Simulation summary

## PrKF4 [Pnma, #62]
HSE06 results
clamped-ion dielectric permittivity ε(∞): 2.25
refractive index: 1.50
optical birefringence: 0.028
optical reflectivity at photon energies below Eg: 0.040
electronic polarizability αe: 6.46 Å³ per formula unit

## Ag3PO4 [I-42m]
r2SCAN with spin–orbit coupling results
remark: The undoped crystal's own electrons and holes change the coefficient by 10 μV/K or more up to 10¹⁹ per cm³ at 600 K and up to 10²⁰ at 900 K, and the second set's often at heavier doping and lower temperature too. Those values, of which some even have their sign reversed, hang on the gap, and on giving electrons and holes the same relaxation time. r2SCAN usually makes a gap too narrow. HSE06 gives these bands a gap of 1.64 eV
Seebeck coefficient S of the undoped material at 300 K: -415 uV/K
Seebeck coefficient S of the undoped material at 600 K: -219 uV/K
Seebeck coefficient S of the undoped material at 900 K: -165 uV/K

## Ba2CrWO6 [I4/mmm], at 300 K
r2SCAN+U results
κ_lat (a axis): 5.6 W/(m·K)
b-direction phonon thermal conductivity kph: 5.6 W/(m·K)
κL along c: 3.1 W/(m·K)

## ZnIn2Te3S [P1]
r2SCAN and r2SCAN+rVV10 results
refractive index for light polarized at θ = 51° from z and φ = −135° from x: 2.743
refractive index for light polarized at θ = 49° from z and φ = 0° from x: 2.881
refractive index for light polarized at θ = 66° from z and φ = 113° from x: 2.900

## CaSeO3 [P21/c, #14], for T = 300 K
r2SCAN results
κ_lat (a axis): 2.2 W/(m·K)
b-direction phonon thermal conductivity kph: 3.4 W/(m·K)
κL along c: 3.1 W/(m·K)

## Zr2ON2 [P1, #1], p-type carriers
HSE06 with spin–orbit coupling results
Seebeck coefficient at 900 K and a carrier concentration of 1e+18 cm⁻³: 718 uV/K
Seebeck coefficient at 900 K and a carrier concentration of 1e+19 cm⁻³: 520 uV/K
Seebeck coefficient at 900 K and a carrier concentration of 1e+20 cm⁻³: 322 uV/K
Seebeck coefficient at 900 K and a carrier concentration of 1e+21 cm⁻³: 127 uV/K

## rhombohedral CrBr3, for T = 600 K
r2SCAN+U+rVV10 results
cubic force at classical thermal amplitudes (% of harmonic): 24
percentage contribution of four-phonon processes to the scattering of heat-carrying phonons: 14
tunnelling contribution as a percentage of thermal conductivity: 6

## ZnCdTe2 [Cm, #8]
r2SCAN results
powder SHG coefficient: 31.1 pm/V
d_max for E(2ω) ∥ E(ω): 63.2 pm/V
Miller δ: 0.113 pm/V

## SrAl2Si2O8 [P-3c1], holes
HSE06 with spin–orbit coupling results
Seebeck coefficient at 900 K and a carrier concentration of 1e+18 cm⁻³: 802 uV/K
Seebeck coefficient at 900 K and a carrier concentration of 1e+19 cm⁻³: 604 uV/K
Seebeck coefficient at 900 K and a carrier concentration of 1e+20 cm⁻³: 406 uV/K
Seebeck coefficient at 900 K and a carrier concentration of 1e+21 cm⁻³: 210 uV/K

## In3GeO6 [Cmc21, #36]
r2SCAN with spin–orbit coupling results
remark: The undoped crystal's own electrons and holes change the coefficient by 10 μV/K or more up to 10²¹ per cm³ at 300 K, up to 10²¹ at 600 K and up to 10²¹ at 900 K, and the second set's often at heavier doping and lower temperature too. Those values, of which some even have their sign reversed, hang on the overlap, and on giving electrons and holes the same relaxation time. r2SCAN can close a real gap. HSE06 gives these bands no gap
intrinsic thermopower at 300 K with a scattering rate proportional to the density of states: 5 uV/K
intrinsic thermopower at 600 K with a scattering rate proportional to the density of states: 10 uV/K
intrinsic thermopower at 900 K with a scattering rate proportional to the density of states: 16 uV/K

## V4BaO9 [P2/c, #13]
r2SCAN+U results
pressure coefficient dω/dp of the highest optical phonon: 5.2 cm-1/GPa
Grüneisen parameter γi of the highest-wavenumber mode: 0.41
lowest mode Grüneisen constant from 50 cm-1 upwards: 0.1
elastic bulk modulus: 78 GPa

## SnBiLaO6 [P-31c, #163], for T = 600 K
r2SCAN results
grain-interior phonon thermal conductivity parallel to a at 100 nm grain size: 2.8 W/(m·K)
κL ∥ b (within one 100 nm grain): 2.8 W/(m·K)
c-axis κph within one 100 nm crystallite: 2.2 W/(m·K)

## V3CuO8 [P-1, #2]
r2SCAN results
specific heat at constant volume at 298 K: 0.638 J/(g K)

## ZnHgS2 [Pmn21, #31], conduction electrons
HSE06 with spin–orbit coupling results
Seebeck coefficient at 900 K and a carrier concentration of 1e+18 cm⁻³: -398 uV/K
Seebeck coefficient at 900 K and a carrier concentration of 1e+19 cm⁻³: -210 uV/K
Seebeck coefficient at 900 K and a carrier concentration of 1e+20 cm⁻³: -75 uV/K

## ScZnSr2O5 [Cmc21, #36]
r2SCAN results
vibrational free energy F_vib at T = 50 K: 50 meV atom⁻¹
vibrational free energy F_vib at T = 100 K: 48 meV atom⁻¹
vibrational free energy F_vib at T = 200 K: 36 meV atom⁻¹
vibrational free energy F_vib at T = 298 K: 16 meV atom⁻¹
vibrational free energy F_vib at T = 600 K: -86 meV atom⁻¹
vibrational free energy F_vib at T = 1000 K: -279 meV atom⁻¹

## Na2SeO4 [Fddd]
r2SCAN results
enthalpy of formation: -1.49 eV per atom
lab value: formation enthalpy = -1080 kJ/mol (orthorhombic, 298 K)

## α-PdBi2 [C2/m]
r2SCAN results
Drude plasma energy: 4.8 eV
rms Fermi velocity: 0.79 ×10⁶ m/s
DOS at EF summed over both spin channels: 0.37 per eV per atom
electron–phonon mass-enhancement parameter λ: 0.57
transport electron-phonon coupling constant: 0.58
phonon energy at 50% of the integrated transport EPC strength λtr: 7.4 meV
lab value: electron–phonon coupling constant = 0.54 (alpha, monoclinic centrosymmetric, single crystal, by McMillan's formula, heat capacity with McMillan analysis)

## Pb2(C2O4)Cl2 [C2/m]
r2SCAN results
rms atomic displacement of lead per Cartesian direction at 0 K: 0.040 Å
rms atomic displacement of carbon per Cartesian direction at 0 K: 0.056 Å
rms atomic displacement of oxygen per Cartesian direction at 0 K: 0.065 Å
rms atomic displacement of chlorine per Cartesian direction at 0 K: 0.064 Å

## BaO2 [Cmce, #64], conduction electrons
HSE06 with spin–orbit coupling results
Seebeck coefficient at 600 K and a carrier concentration of 1e+18 cm⁻³: -739 uV/K
Seebeck coefficient at 600 K and a carrier concentration of 1e+19 cm⁻³: -541 uV/K
Seebeck coefficient at 600 K and a carrier concentration of 1e+20 cm⁻³: -344 uV/K
Seebeck coefficient at 600 K and a carrier concentration of 1e+21 cm⁻³: -159 uV/K

## Ba4Si2Te5Se3 [P1, #1]
r2SCAN+rVV10 and r2SCAN results
Fröhlich α (holes): 2.13
hole polaron stabilization energy: 34 meV
m* (hole polaron): 1.0 m₀
mean longitudinal optical phonon energy: 15 meV

## Cs2TiGe3O9 [P63/m]
r2SCAN results
average vibrational frequency of the cesium atoms: 69 cm^-1
average vibrational frequency of the titanium atoms: 307 cm^-1
average vibrational frequency of the germanium atoms: 298 cm^-1
average vibrational frequency of the oxygen atoms: 444 cm^-1

## rock-salt GaN
r2SCAN results
minimum Ga–N interatomic distance: 2.11 Å

## MoZnMg2N4 [I-42m, #121]
r2SCAN results
maximum Pockels coefficient r_max: 2.01 pm/V
(n³r)_max: 26.1 pm/V
largest n³r divided by the dielectric constant along the field: 2.25 pm/V

## BiLaCaSrO6 [Pc, #7]
r2SCAN results
remark: signs depend on the cell's orientation
ionic contribution to the Pockels coefficient r13: 2.62 pm/V
ionic contribution to the Pockels coefficient r23: -2.44 pm/V
ionic contribution to the Pockels coefficient r11: 2.28 pm/V
ionic contribution to the Pockels coefficient r31: -2.20 pm/V
ionic contribution to the Pockels coefficient r42: -1.63 pm/V
ionic contribution to the Pockels coefficient r51: 1.43 pm/V